Simulation summary

Mn3Sn [No. 194] | GGA-PBEsol | volume: 13.3 Å³ per atom
Zr6CoSn2 [No. 189], neutral Co antisite on the Sn site, 27-atom cell | MS-B86bl | density of states within about 0.4 eV of the Fermi level: 1.069 states/eV per atom
KNa2GaH6 [Fm-3m] | r²SCAN (remark: doubtful: the cell and its end members may not have kept one structure) | energy of mixing from K3GaH6 and Na3GaH6 in the Fm-3m structure: 124.5 meV/atom
Ni3V2O8 [No. 64] | PBEsol+U | largest spin moment on one atom: 1.692 μB [measured: ordered moment = 2.4 μB (single crystal, for Ni, 0.1 K, single-crystal neutron diffraction)]
SrMg2Ir2, (100) film, about 11 Å thick (on the ordered crystal's own axes), with Ru for the outermost Ir | GGA-PBEsol | work function: 3.71 eV
Y2FeZnC [P4/mmm], Ni substituting for Fe, 1 in 6 | GAM (remark: doubtful: it includes the strain energy of another functional's geometry) | substitution energy: -0.66 eV
MgZn2P2, slab cut parallel to the (11-20) plane, about 8 Å thick (on the ordered crystal's own axes) | OFR2 | electron affinity: 3.54 eV
Ba3SiCl2 [No. 71], (1 0 0) surface, 4.7 Å film | HSEsol (remark: doubtful: it includes the strain energy of another functional's geometry) | surface energy: 0.47 J/m²
MnFe2Ga [No. 225], (1 1 0) surface, 4.0 Å film | HSE (remark: not the ground state) | net moment: 2.34 μB per atom
Ru4Ni [No. 71], (0 1 0) surface, 7.4 Å film | HISS | calculated band gap: 0.00 eV
HfCo6Ge4Si2 [P312], Zn substituting for Ge (site 1 of 3), 1 in 12 | DFT-LDA (remark: doubtful: the cells may differ in a second way, such as a distortion that only some of them made, so their differences needn't come from the stated change) | density of states within about 0.4 eV of the Fermi level: 0.618 states/eV per atom
Sr2FeTaO6, slab cut parallel to the (010) plane, about 11 Å thick | HSE (remark: not the ground state) | net moment: 0.50 μB per atom